Fe (Im-3m): theory against experiment

Net moment: calculated: DFT-LDA 1.958 μB/atom; r2SCAN meta-GGA 2.419 μB/atom; WC 2.02 μB/atom; RPBE 2.242 μB/atom; DFT (PBE) 2.041 μB/atom; DFT (PBEsol) 2.091 μB/atom | experiment: 2.2 μB (saturation moment per atom, bulk)
Shear modulus: calculated: PET-OMat-S (machine-learned potential) 81.4 GPa; DFT-LDA 116.8 GPa; EAM (force field) 80.37 GPa; DFT (PBEsol) 98.97 GPa; DFT (PBE) 69.33 GPa | experiment: 81.2 GPa (polycrystal, 10 MHz pulse-echo); 81.6 GPa (293 K, soft); 81.4 GPa (α); 82 GPa (α bcc)
Bulk modulus: calculated: DFT (PBEsol) 217.6 GPa; DFT-LDA 248.1 GPa; DFT (PBE) 173.1 GPa | experiment: 160 GPa (bcc); 168 GPa; 168.3 GPa (isothermal)
Young's modulus: calculated: DFT-LDA 304 GPa; DFT (PBEsol) 257.8 GPa; DFT (PBE) 183.5 GPa; PET-OMat-S (machine-learned potential) 199.9 GPa; EAM (force field) 207.7 GPa | experiment: 197 GPa (refined iron); 210 GPa (welded); 211.9 GPa (single crystal, resonant ultrasound at room temperature)
Volume: calculated: DFT-LDA 10.4 Å³/atom; MACE-MPA-0 (machine-learned potential) 11.9 Å³/atom; EAM (force field) 11.64 Å³/atom; PET-OMat-S (machine-learned potential) 11.39 Å³/atom; DFT (PBE) 11.45 Å³/atom; DFT (PBEsol) 10.83 Å³/atom; WC 10.98 Å³/atom; RPBE 11.83 Å³/atom | experiment: 11.76 Å³/atom (298 K, diffraction); 11.78 Å³/atom (diffraction); 11.84 Å³/atom (diffraction); 11.64 Å³/atom (10 K, diffraction)
C44: calculated: PET-OMat-S (machine-learned potential) 98.91 GPa; DFT-LDA 150.9 GPa; DFT (PBEsol) 122.4 GPa; DFT (PBE) 79.83 GPa; EAM (force field) 116.8 GPa | experiment: 117 GPa (single crystal, 298 K); 116 GPa (α, 298 K)